{"compound": "tristrontium aluminate (Sr3Al2O6)", "space_group": "P21212", "method": "HSE06 hybrid DFT", "volume [Å³/atom]": 15}
{"compound": "SnMo2O8", "space_group": "C2/m", "method": "vdW-DF3-opt2", "volume [Å³/atom]": 14}
{"compound": "rock-salt tin monoselenide", "experiment": "volume 27.27 Å³/atom (diffraction)", "method": "r²SCAN+rVV10", "volume [Å³/atom]": 27}
{"compound": "AgIn", "space_group": "Pm-3m", "method": "r²SCAN+rVV10", "volume [Å³/atom]": 20}
{"compound": "vanadium antimonate (VSbO4)", "space_group": "I41md", "method": "r²SCAN+U", "volume [Å³/atom]": 11}
{"compound": "CdIn2GeN4", "space_group": "Pnma", "method": "r2SCAN meta-GGA", "volume [Å³/atom]": 15}
{"compound": "Si3O6I", "space_group": "C2/m", "method": "r2SCAN meta-GGA", "volume [Å³/atom]": 20}
{"compound": "CsSr2I5", "space_group": "Cmcm", "method": "HSEsol", "volume [Å³/atom]": 47}
{"compound": "Bi10Ti12O39", "space_group": "P3", "method": "r²SCANh", "volume [Å³/atom]": 13}
{"compound": "Si2TeS3", "space_group": "P21", "method": "r²SCAN+rVV10", "volume [Å³/atom]": 27}
{"compound": "Sr2Eu(PO4)2", "space_group": "R-3m", "method": "r²SCAN+rVV10", "volume [Å³/atom]": 13}
{"compound": "BaIn2As2", "space_group": "P63/mmc", "method": "HSE06+D3", "volume [Å³/atom]": 29}
{"compound": "Ga4Sb3P", "space_group": "I-42m", "method": "r2SCAN meta-GGA", "volume [Å³/atom]": 26}
{"compound": "Ta2W3Sb2", "space_group": "I4/mmm", "method": "r2SCAN meta-GGA", "volume [Å³/atom]": 20}
{"compound": "LaAuSc2Te6", "space_group": "Cmc21", "method": "r2SCAN meta-GGA", "volume [Å³/atom]": 35}
{"compound": "LiGaGeSe4", "space_group": "I-4", "method": "r²SCAN+rVV10", "volume [Å³/atom]": 24}